Calculated properties

rev-vdW-DF2 gives P4Ru6Ti in P-6m2 an average DOS within approximately ±0.4 eV of the Fermi level of 0.451 states/eV per atom.

MACE-MPA-0 (machine-learned potential) gives Au4GaIn2La2Zn in C222 (remark: without LO-TO splitting) a top zone-centre optical mode of 161 cm-1.

MACE-MPA-0+D3(BJ) (machine-learned potential) gives alpha-Bi2SeO5 in Aem2 (+1.6% uniaxial strain along [001]) a lowest Γ-point phonon frequency excluding acoustic modes (imaginary reported as negative) of -40.83 cm-1.

DFT-PBEsol predicts that Au4GePd4 in I4/mmm has a ΔE_f of -0.14 eV per atom.

DFT-r2SCAN gives F6GeSr in Fm-3m ((111) plane strained biaxially by +2.4%, remaining dimensions unchanged) a lowest Γ-point phonon frequency excluding acoustic modes (imaginary reported as negative) of 48.15 cm-1, an average high-frequency dielectric constant of 1.767, a zero-frequency electronic refractive index (directional average) of 1.329 and a birefringence (n_e − n_o) of -0.003.

vdW-DF-C09 predicts that CdZn2STe2 in I-4m2 (remark: without LO-TO splitting) has a top zone-centre optical mode of 271 cm-1.

MACE-MPA-0 (machine-learned potential) gives Pd2Cu2InSn in I4mm a ΔE_f of -0.27 eV per atom.

PBEsol+DMFT predicts that CoSiTa in F-43m has a maximum dynamically screened moment of a d shell in the paramagnetic state of 0.000 μ_B and a largest instantaneous d-shell moment m_inst of 1.365 μ_B.

HSEsol gives GaN in P42/mnm (at 12 GPa) a theoretical smallest valence-to-conduction band gap at the same k-point of 3.505 eV. Measurements on GaN (2H, P63mc) at ambient pressure find a band gap of 3.4 eV.

DFT-r2SCAN predicts that AlAsGaSb in P3m1 has a ΔE_f of -0.36 eV per atom.

DFT-PBEsol gives AlN in R3m ([0001] axis strained by +1.6%, remaining dimensions unchanged) an E_strain of 3.330 meV/atom and a uniaxial stress σ (positive in tension) of 6.503 GPa.

SevenNet-l3i5 (machine-learned potential) gives TiVW in I4mm a lowest Γ-point phonon frequency excluding acoustic modes (imaginary reported as negative) of 149.9 cm-1.

vdW-DF3-opt1 gives Al2GaB2P5 in Cm (+4.5% uniaxial strain along [010], other dimensions held) an E_strain of 18.04 meV/atom and a uniaxial stress σ (positive in tension) of 7.514 GPa.

DFT-PBEsol predicts that B2GaInSb4 in Amm2 has an average volume per atom of 24.1 Å³/atom.

optB86b-vdW gives Ge3Y in Cmcm (-2% strain applied along the [010] axis) a theoretical energy gap of 0.00 eV.

DFT-HSE06 gives Mg2Hg2STe3 in R3m a theoretical energy gap of 0.19 eV.

DFT-r2SCAN gives CdKLiS2 in P3m1 a cell length a of 4.195 angstrom, a c-axis lattice parameter of 7.648 angstrom, a ρ of 3.171 g/cm3 and a nearest-neighbor distance averaged over all atoms of 2.644 angstrom.

DFT-PBEsol predicts that As2Mn2Sr in P-3m1 (same cell size and shape as SrMn2P2) has a magnetic moment of 0.76 Bohr magnetons per atom.

r²SCAN+rVV10 predicts that S2Zr in R-3m has a theoretical energy gap of 1.11 eV. As measured, S2Zr (1T, P-3m1) has a band gap of 1.68 eV.

DFT-PBEsol gives NaPtAgGe2 in I-4m2 a compression modulus of 75 GPa.

DFT-PBEsol gives CaLa2O6Sn in R3 a static relative permittivity of 20.9.

DFT-PBEsol gives AlBN2 in Pmc21 an average volume per atom of 8.0 Å³/atom.

BEEF-vdW gives CsRbS4Y2 in P-6m2 an elastic stiffness constant C13 of 20.52 GPa, an elastic stiffness constant C33 of 78.07 GPa, an elastic stiffness constant C44 of 21.89 GPa, an isotropic Poisson ratio (VRH) of 0.244, a polycrystalline P-wave velocity of 4.436 km s⁻¹ and a polycrystalline transverse sound velocity of 2.580 km s⁻¹.

AM05 gives AuLaSb in P6_3mc an average volume per atom of 26.5 Å³/atom. Experimentally, AuLaSb (P63/mmc) has a volume of 26.13 Å³/atom (295 K, diffraction).